Simulation summary

According to HSE06, rhombohedral Ta3Mo3Pt2 (R32) (remark: without LO-TO splitting) has a highest optical phonon frequency at Γ of 262 cm-1. According to HSE12s, In2S (Cmcm) has a V/N of 24.7 Å^3/atom. According to HSE12, orthorhombic PdSbAs (Pmn2_1) has a V/N of 20.8 Å^3/atom. At the PET-OMAD-S (machine-learned potential) level, cubic VWNbRu (F-43m) shows an enthalpy of formation of -0.08 eV atom⁻¹. At the MS2 level, tetragonal NbMo5Ir2 (P-4m2) shows a calculated band gap Eg of 0.00 eV. Experimentally, Fe3Si (Fm-3m) has a volume of 11.24 Å³/atom (diffraction). At the MACE-MPA-0 (machine-learned potential) level, tetragonal Fe3Si (I4/mmm) shows a V/N of 11.2 Å^3/atom. At the r2SCAN level, monoclinic Sr5CaO6 (C2/m) (remark: without LO-TO splitting) shows a highest optical phonon frequency at Γ of 443 cm-1. At the HSE06 level, monoclinic Pb6Se2S3 (C2) shows a V/N of 28.9 Å^3/atom.